Computed values

Ag3In2 (No. 164)
functional: SevenNet-0 (machine-learned potential)
V/N: 22.3 A^3/atom

GaAlO3 (R3m)
functional: DFT (PBEsol)
theoretical minimum direct band gap: 2.958 eV
lab value: GaAlO3 (alloy, R-3c): band gap 6.45 eV (film, XPS energy-loss onset)

GaSb (No. 205), ε_biax = +1.6% in the (111) plane
functional: r2SCAN meta-GGA
DOS near E_F (about ±0.4 eV): 0.138 states/eV per atom
energy relative to the unstrained structure: 4.427 meV/atom
average of the two in-plane principal stresses (tension taken as positive): 1.665 GPa

GaB4As3PSb (No. 1), P = 3 GPa
functional: r2SCAN meta-GGA
remark: doubtful
effective mass of electrons: 0.30 m_e

Te2Se (P63mc), +3% uniaxial strain along [0001], other dimensions held
functional: TASK
remark: doubtful
hole conductivity effective mass (directional harmonic mean): 0.538 m_e

YTaN2O (No. 99), P = 10 GPa
functional: DFT (PBEsol)
K_0: 201 GPa

KSrGeO3F (No. 187)
functional: DFT (PBEsol)
remark: without LO-TO splitting
maximum zone-center phonon frequency (no LO-TO splitting): 833 cm⁻¹

U2CoS5 (No. 15)
functional: HISS
net magnetic moment μ: 0.62 μB/atom

Nb3Co4Ge2Si2 (No. 71)
functional: MACE-MPA-0 (machine-learned potential)
K_0: 222 GPa

ordered SnSe0.5Te0.5, ultrathin sheet, strained -1% along both in-plane axes
functional: GW (G₀W₀@r2SCAN)
theoretical E_g: 1.43 eV

Al2Si4Se11 (P-1)
functional: r2SCAN+D3(BJ)
V/N: 27.5 A^3/atom

CaBiF6 (C2/m)
functional: MS-PBEl
remark: doubtful: it includes the strain energy of another functional's geometry
ΔE_f: -2.52 eV/atom